Calculated properties

With r2SCAN, we obtain for CdSiN₂ (#122) (15 GPa) a static permittivity of 9.8. Calculations on LiZnBiF6 (P3) with AM05 yield a hole mass (harmonic mean over directions) of 2.589 m_e. With r2SCAN, we obtain for ordered Hg₀.₂Cd₀.₈S₀.₂Se₀.₈ (#44) a mean electron mass of 0.08 electron masses. With rSCAN, we obtain for Na₂LiTaS₄ (#111) (remark: doubtful) a hole mass (harmonic mean over directions) of 3.605 m_e. Calculations on ordered Cs₀.₅Li₀.₅H₂N (#6) with rMS-RPBEl yield a hole mass (harmonic mean over directions) of 1.440 m_e. Calculations on Zr2AgIn (P4/mmm) with PBEsol yield an energy of formation of -0.24 eV per atom. With r2SCAN+D3(BJ)-ATM, we obtain for ordered Al₀.₅In₀.₅NbO₄ (#3) an energy of formation of -2.78 eV per atom. With MACE-MPA-0 (machine-learned potential), we obtain for dhcp Pd (-1.6% uniaxial strain parallel to [112̄0]) a volume of 15.5 Å³ per atom. Measurements on unstrained Pd (Fm-3m) find a volume of 14.75 Å³/atom (diffraction). With PET-OMAD-S (machine-learned potential), we obtain for fergusonite LaNbO₄ ((001) biaxial strain, ε = +1.2%) a volume of 14.1 Å³ per atom. In the lab, unstrained LaNbO4 (C2/c) shows a volume of 13.95 Å³/atom (diffraction). Calculations on ordered In₁.₅Al₀.₅S₃ (#8) (2 GPa) with HSE06+D3 yield a computed smallest direct gap of 1.871 eV. Calculations on Zr2Co2BiSb (P-4m2) (2 + 2 superlattice) with RS-DDH yield a computed band gap of 1.32 eV. Calculations on pyroxene-type BiGaO₃ (-2.4% uniaxial strain parallel to [001]) with r2SCAN (remark: without LO-TO splitting) yield a top optical phonon of 740 cm⁻¹. With DD-RSH-CAM, we obtain for Sr₂ZnTe₂F₂ (#115) ((100) biaxial strain, ε = +1.2%) a computed smallest direct gap of 3.120 eV. Calculations on Sr₂SCl₂ (#166) with PET-OMat-S+D3(BJ) (machine-learned potential) (remark: without LO-TO splitting) yield a top optical phonon of 234 cm⁻¹. With PET-OMat-S (machine-learned potential), we obtain for Sc3Sb2Se (P-3m1) a lowest optical phonon at the zone centre (negative if imaginary) of 91.68 cm⁻¹. Calculations on CuAu7Ag2 (C2) with PBEsol yield a density of states within about 0.4 eV of the Fermi level of 0.266 states/eV per atom, a shear modulus (Hill average) of 29.58 GPa, a Young's modulus (Hill average) of 83.64 GPa, a highest zone-centre vibration of the computed cell of 175.6 cm⁻¹, an energy of mixing from Au4Ag and Cu4Ag in the Immm structure of -6.424 meV/atom and a Poisson's ratio (Hill average) of 0.414. Calculations on Ti₃TaIn₂C₂ (#156) with OFR2 yield a volume of 14.9 Å³ per atom. Calculations on Pd₂CoAu (#123) with HSE06 yield a net moment of 0.68 μB per atom. Calculations on VZrCN (#166) (constrained to the VTiCN lattice) with PBEsol+DMFT yield a largest lasting moment of a d shell in the paramagnet of 0.184 μB, a largest instantaneous moment of a d shell of 1.728 μB and a mass enhancement of the quasiparticles of 1.200. Calculations on PbSn₄Se₅ (#166) with PET-OMat-S (machine-learned potential) (remark: without LO-TO splitting) yield a top optical phonon of 156 cm⁻¹. With PBEsol, we obtain for Sc₂InN₃ (#47) a lowest optical phonon at the zone centre (negative if imaginary) of 108.5 cm⁻¹, a mean lattice thermal conductivity at 300 K of 12.88 W/(m K) and a mean lattice thermal conductivity at 300 K with a single isotope of each element of 12.89 W/(m K). Calculations on Ag₂ZrTeO₆ (#146) with HSE06 yield a computed band gap of 2.60 eV. Calculations on chalcopyrite MgSiAs₂ (#122) ((001) biaxial strain, ε = +3%) with r2SCAN (remark: without LO-TO splitting) yield a top optical phonon of 390 cm⁻¹. Calculations on Sr₂CaI₆ (#189) with r2SCAN yield a mean electron mass of 0.47 electron masses. With r2SCAN, we obtain for TaNbW6 (Cmmm) a density of states within about 0.2 eV of the Fermi level of 0.365 states/eV per atom. Calculations on Zr3S3SeTe2 (P31m) with rev-vdW-DF2 yield a density of states within about 0.2 eV of the Fermi level of 0.128 states/eV per atom. Calculations on KFePb₂O₆ (#146) with optPBE-vdW (remark: not the ground state) yield a net moment of 0.28 μB per atom. With PBEsol, we obtain for LaSnSbS₆ (#149) (remark: doubtful) a mean electron mass of 0.45 electron masses. With N12, we obtain for SiCO₄ (#1) (remark: doubtful: it includes the strain energy of another functional's geometry) an energy of formation of -1.88 eV per atom. Calculations on Ba₄Zn (#87) with HSE06 yield a volume of 52.5 Å³ per atom. Calculations on SrAgCu₂ (#166) with HSE06 yield a computed band gap of 0.00 eV. Calculations on MgAgZn (#187) with HSE06 yield a density of states within about 0.2 eV of the Fermi level of 0.253 states/eV per atom, a mean Fermi velocity of 11.39 10⁵ m/s, a shear modulus (Hill average) of 32.45 GPa, a Young's modulus (Hill average) of 83.28 GPa, an elastic constant C11 of 137.2 GPa and an elastic constant C12 of 60.92 GPa.